formula & space group & system & experiment & method & remark & result \\
\hline
mercury(II) sulfide & #186 & - & HgS (F-43m): volume = 25.05 Å³/atom (diffraction) & CHGNet 0.3.0 (machine-learned potential) & - & volume per atom 27.0 Å³ per atom \\
LiAlBiNbO6 & #6 & - & - & DFT-PBE & - & calculated smallest valence-to-conduction band gap at the same k-point 2.905 eV \\
elemental iron & #225 & - & Fe (Im-3m): Debye temperature = 470 K (compiled low-temperature limit); Fe (phase not stated): transverse speed of sound = 3240 m/s (Armco iron (commercially pure)) & DFT-PBEsol & - & C44 262.2 GPa; isotropic aggregate VS 4.561 km s⁻¹; Debye temperature ΘD from the average sound velocity 696.0 K \\
pyrite-type platinum diphosphide & - & biaxially strained by +3% in the (001) plane & - & DFT-PBEsol & - & lowest optical-branch frequency at the BZ center (negative for an imaginary mode) 117.7 cm⁻¹; relative permittivity εr (electronic contribution, averaged over directions) 20.67; n∞ (orientational average) 4.546 \\
PtNi3Al4 & #65 & sheared by +4.5% between the [001] and [010] axes & - & MACE-MPA-0 (machine-learned potential) & - & elastic strain energy 8.173 meV/atom; shear stress component 4.580 GPa \\
tellurium-I & - & [1-100] axis strained uniaxially by +1.6% & unstrained Te (P3221): highest zone-centre phonon = 141 cm⁻¹ (Raman at room temperature) & SevenNet-l3i5 (machine-learned potential) & without LO-TO splitting & top zone-centre optical mode 102 cm⁻¹ \\
t-zirconium(IV) oxide & - & biaxially strained by -1.5% in the (100) plane & - & RPBE & doubtful & directionally averaged hole effective mass (harmonic mean) 1.525 mₑ \\
Sn3SO6 & #11 & - & - & rev-vdW-DF2 & - & average distance from the Sn site to the atoms in its nearest-neighbour shell 2.257 Å \\